Simulation summary

Within BEEF-vdW, PbIn3 (Pm-3m, #221) (remark: without LO-TO splitting) is found to have a maximum zone-center phonon frequency (no LO-TO splitting) of 88 cm⁻¹. ZnBaOSe (P63mc, #186) was studied in MACE-MPA-0+D3(BJ) (machine-learned potential) (remark: without LO-TO splitting), where its maximum zone-center phonon frequency (no LO-TO splitting) equals 596 cm⁻¹. ZnAg2SiS4 (I-4, #82) was studied in PET-MAD-S 1.6 (machine-learned potential) (remark: without LO-TO splitting), where its maximum zone-center phonon frequency (no LO-TO splitting) equals 474 cm⁻¹. Within DFT-HSE06, Sr2FeO2F2 (I4/mmm) (-3.6% uniaxial strain along [110], other dimensions held) (remark: without LO-TO splitting) is found to have a maximum zone-center phonon frequency (no LO-TO splitting) of 557 cm⁻¹. BeO2 (beryllium peroxide) (Pa-3, #205) (+2% equibiaxial strain in (001), other strain components zero) was studied in DFT-PBEsol (remark: without LO-TO splitting), where its maximum zone-center phonon frequency (no LO-TO splitting) equals 918 cm⁻¹. TiHfGe2O8 (Cmm2, #35) was studied in DFT-PBEsol (remark: without LO-TO splitting), where its maximum zone-center phonon frequency (no LO-TO splitting) equals 805 cm⁻¹. Rb6OTe2 (Fm-3m, #225) was studied in MACE-MPA-0 (machine-learned potential) (remark: without LO-TO splitting), where its maximum zone-center phonon frequency (no LO-TO splitting) equals 285 cm⁻¹. rhombohedral potassium metaniobate (R3m, #160) (uniaxial strain ε = +1.5% along [1-100]) was studied in PET-OMAD-S+D3(BJ) (machine-learned potential) (remark: without LO-TO splitting), where its maximum zone-center phonon frequency (no LO-TO splitting) equals 568 cm⁻¹. Experimentally, unstrained KNbO3 (R3m) has a highest zone-centre phonon of 600 cm⁻¹ (A1(TO) frequency). L12 titanium trialuminide ((001) biaxial strain, ε = +0.5%) was studied in HSE03 (remark: without LO-TO splitting), where its maximum zone-center phonon frequency (no LO-TO splitting) equals 350 cm⁻¹. Within GAM, Sn2CdPbSe4 (P2/m, #10) (uniaxial strain ε = +1.5% along [100]) (remark: without LO-TO splitting) is found to have a maximum zone-center phonon frequency (no LO-TO splitting) of 137 cm⁻¹. SnTi3 (Pm-3m, #221) ((001) biaxial strain, ε = -1.6%) was studied in PET-OMat-S (machine-learned potential) (remark: without LO-TO splitting), where its maximum zone-center phonon frequency (no LO-TO splitting) equals 251 cm⁻¹. SrCd (Pm-3m) was studied in DFT-PBEsol (remark: without LO-TO splitting), where its maximum zone-center phonon frequency (no LO-TO splitting) equals 107 cm⁻¹. AuPt5 (P4/mmm, #123) ((001) biaxial strain, ε = -2.4%) was studied in SevenNet-0 (machine-learned potential) (remark: without LO-TO splitting), where its maximum zone-center phonon frequency (no LO-TO splitting) equals 122 cm⁻¹. Within PET-OMat-S+D3(BJ) (machine-learned potential), Cu2KRbSe2 (P-3m1, #164) (remark: without LO-TO splitting) is found to have a maximum zone-center phonon frequency (no LO-TO splitting) of 195 cm⁻¹. Within DFT-r2SCAN, Li5PS (P4/mmm, #123) (uniaxial strain ε = +1.6% along [001]) (remark: without LO-TO splitting) is found to have a maximum zone-center phonon frequency (no LO-TO splitting) of 481 cm⁻¹. SnZn4Se5 (Imm2) (+1% biaxial strain in the (001) plane) was studied in DFT-PBEsol (remark: without LO-TO splitting), where its maximum zone-center phonon frequency (no LO-TO splitting) equals 223 cm⁻¹.